r2SCAN gives Ba1 Mn2 Sn2 (No. 139) a formation energy per atom of -0.45 eV/atom.
WC predicts that N2 Nb1 Ti1 (No. 25) (remark: doubtful: it includes the strain energy of another functional's geometry) has a formation energy per atom of -1.42 eV/atom.
r2SCAN+SOC gives Mg2Zn4S5Se (Pmm2) a formation energy per atom of -0.97 eV/atom.
PBEsol gives C1 Hf2 N2 Nb1 (No. 139) a formation energy per atom of -1.47 eV/atom.
PBEsol predicts that Fe2 In1 Mn1 (No. 225) (remark: not the ground state) has a formation energy per atom of 0.28 eV/atom.
WC gives Cs2 Hg1 Se1 (No. 225) a formation energy per atom of -0.76 eV/atom.
LDA gives S1 Ti3 (No. 167) (remark: doubtful: it includes the strain energy of another functional's geometry) a formation energy per atom of -0.71 eV/atom.
r2SCAN+rVV10 gives Fe3 Pb1 Si2 (No. 187) a formation energy per atom of 0.17 eV/atom.
TPSS gives GaAl3SbAs3 (R3m) (remark: doubtful: it includes the strain energy of another functional's geometry) a formation energy per atom of -0.36 eV/atom.
r2SCAN predicts that Ge1 O6 Pt2 (No. 12) (remark: doubtful: it includes the strain energy of another functional's geometry) has a formation energy per atom of -0.95 eV/atom.
PBEsol gives Ca1 Mo1 O4 (No. 63) a formation energy per atom of -2.56 eV/atom. Experiment gives Ca1 Mo1 O4 (I41/a) a formation enthalpy of -1545 kJ/mol, or -2.668 eV/atom (298.15 K, solution calorimetry and solubility).
LDA gives Sn1 Te2 Zn1 (No. 156) a formation energy per atom of -0.18 eV/atom.
SevenNet-0 (machine-learned potential) predicts that Cd1 S4 Zn3 (No. 38) has a formation energy per atom of -0.75 eV/atom.
HSE06 predicts that Cu1 La1 Mg2 (No. 216) (remark: doubtful: it includes the strain energy of another functional's geometry) has a formation energy per atom of -0.14 eV/atom.
r2SCAN gives Cd1 Mg2 O1 S2 (No. 8) a formation energy per atom of -1.60 eV/atom.
PBEsol predicts that Ge1 Si4 Sn1 (No. 8) has a formation energy per atom of 0.06 eV/atom.
r2SCAN predicts that Br1 Ca1 Se1 Tl1 (No. 160) (remark: doubtful: it includes the strain energy of another functional's geometry) has a formation energy per atom of -1.67 eV/atom.
HSE06 predicts that Al1 Mg1 Se1 Te3 Tl1 (No. 1) has a formation energy per atom of -0.62 eV/atom.
r2SCAN gives Ni2 Pd1 Zn3 (No. 123) a formation energy per atom of -0.35 eV/atom.
HSE06 gives TiIr5 (Cmmm) a formation energy per atom of -0.54 eV/atom.
HSE06 predicts that AgPdGa (P-6m2) has a formation energy per atom of -0.42 eV/atom.
PBEsol gives Al2 F4 V1 (No. 139) a formation energy per atom of -2.09 eV/atom.
rev-vdW-DF2 gives Au2 Cu1 Y1 (No. 139) (remark: doubtful: it includes the strain energy of another functional's geometry) a formation energy per atom of -0.55 eV/atom.
HSE06 gives Ir1 Mo1 Ti1 V1 (No. 216) (remark: doubtful: it includes the strain energy of another functional's geometry) a formation energy per atom of -0.66 eV/atom.